| compound | space group | case | theory | atomic volume [Å³/atom] | experiment |
|---|---|---|---|---|---|
| ZrSiSe4 | P21/c | - | r2SCAN+rVV10 | 26 | - |
| Sn2AuSiAs3 | Pc, no. 7 | - | r2SCAN+rVV10 | 23 | - |
| MoC | Amm2, no. 38 | - | r²SCAN | 10 | - |
| Bi4O5S | Pbcn, no. 60 | - | r2SCAN+rVV10 | 18 | - |
| Ni7O8 | P-3m1, no. 164 | - | r2SCAN+U | 9 | - |
| Fe2MgSr | Immm, no. 71 | - | r²SCAN | 26 | - |
| SnSrO | C2/m, no. 12 | - | r²SCAN | 23 | - |
| AlZnGeN3 | P2_1, no. 4 | - | r²SCAN | 11 | - |
| MgSm2S4 | Fd-3m, no. 227 | - | r²SCAN | 26 | - |
| Ga3N2 | P-4m2, no. 115 | nonmagnetic calculation | r²SCAN | 13 | - |
| ScAg3Sb2 | P-3m1 | - | r2SCAN+rVV10 | 21 | - |
| MoNi3As3 | Pbcm | - | r2SCAN+rVV10 | 14 | - |
| Pd3CoSe4 | P4_2/m, no. 84 | - | r²SCAN | 19 | - |
| GaHg5P2O | P-1, no. 2 | - | r2SCAN+rVV10 | 23 | - |
| B4 MgO | - | - | r²SCAN | 12 | MgO (Fm-3m): volume 9.34 Å³/atom (296 K, diffraction) |
| Eu3Cu2Se4 | C2/m | - | r²SCAN | 24 | - |
| Fe4ErP2 | P4_2/mnm, no. 136 | - | r²SCAN | 14 | - |
| AuNiB | P4/nmm, no. 129 | - | r²SCAN | 11 | - |
| Zn4CO | P1, no. 1 | - | r²SCAN | 13 | - |
| TaMoCo4ZnGa | P4/mmm | - | r²SCAN | 13 | - |
| FeW7Ti2 | P4/mmm, no. 123 | - | r²SCAN | 15 | - |
| IrNbAlTe5 | P2_1/m, no. 11 | - | r2SCAN+rVV10 | 28 | - |
| Zr5O3 | Pmc21 | - | r²SCAN | 15 | - |
| Sn2Mn2O5 | P-1, no. 2 | - | r2SCAN+U+rVV10 | 14 | - |